crystal; symmetry; case; method; remark; calculated energy gap [eV]; observed
tetragonal Ti2Pt2Au2InAl; P-4m2; -; r²SCAN; -; 0.00; -
baddeleyite-type TiO2; P21/c; -1.5% biaxial strain in the (001) plane; GGA-PBEsol; -; 2.20; unstrained TiO2 (phase not stated): band gap = 3.0 eV (bulk)
monoclinic Na2In2S3Se; C2; -; HSE; -; 2.89; NaInS1.5Se0.5 (alloy, R-3m): band gap = 2.89 eV (optical reflectance)
rhombohedral LaZnPO; R-3m; -4.5% [11-20] uniaxial strain, lateral dimensions fixed; HSE; -; 1.78; "unstrained LaZnPO (phase not stated): optical gap = 1.7 eV (direct allowed; weak absorption tail below 3 eV, assigned with bulk data and calculations, optical absorption)"
monoclinic HfTiSe2Te2; P2/m; -1% [010] uniaxial strain; HSE06+D3(BJ); -; 0.00; -
hexagonal Y2In; P6_3/mmc; +2.4% [1-100] uniaxial strain; mBEEF; -; 0.00; -
Sr2Rh3Mg; R-3m; -; rev-vdW-DF2; -; 0.00; -
orthorhombic Mn3Si2Al; Cmmm; keeping the Mn3Ga2Al lattice; r2SCAN+rVV10; -; 0.00; -
tetragonal Hf2PdSb3; P-4m2; -; vdW-DF3-opt2; -; 0.00; -
tetragonal SnSi2; I-4m2; under biaxial strain of +2% in the (001) plane, other dimensions fixed; HSE; -; 0.84; -
orthorhombic Ti4N3; Cmmm; -2.25% [010] uniaxial strain; r²SCAN; -; 0.00; -
tetragonal NbRu2In; I4/mmm; -; optPBE-vdW; -; 0.00; -
orthorhombic HgBe3S2Se2; Pmm2; -0.8% biaxial strain parallel to (001); HSE; -; 2.31; -
tetragonal ScTaO4; I-4m2; -2.25% [001] uniaxial strain; GGA-PBEsol; -; 2.60; -
rhombohedral MgSiSe3; R-3; -; PBEsol+SOC; -; 0.70; -
triclinic Cd2MgZn3S6; P1; -; HISS; -; 3.49; -
trigonal Sn3Sb2; P-3m1; -; HSE; -; 0.00; Sn3Sb2 (phase not stated): band gap = 0 eV (a metal, no gap)
monoclinic SnO2; P2_1; -; GGA-PBEsol; -; 2.11; SnO2 (phase not stated): band gap = 3.5 eV (before swift heavy ion irradiation)
rhombohedral ZnGaAsS; R3m; -; HSE; -; 1.89; -
trigonal MgCdZnO3; P3m1; -; r2SCAN-L; -; 0.74; -
L21 MnCo2Si; -; +3% biaxial strain parallel to (110); SCAN; -; 0.00; unstrained MnCo2Si (full-Heusler, Fm-3m): band gap = 0 eV (metallic, no gap)
trigonal Zr3PtSe8; P-3m1; -; HISS; -; 0.76; -
monoclinic ZnAlSiN3; P2_1; -; HSE; -; 4.89; -
orthorhombic CoSbS; Pmn2_1; keeping the CoAsS lattice; HSE; doubtful; 0.68; unstrained CoSbS (phase not stated): band gap = 0.69 eV (from high-temperature resistivity, resistivity Arrhenius fit)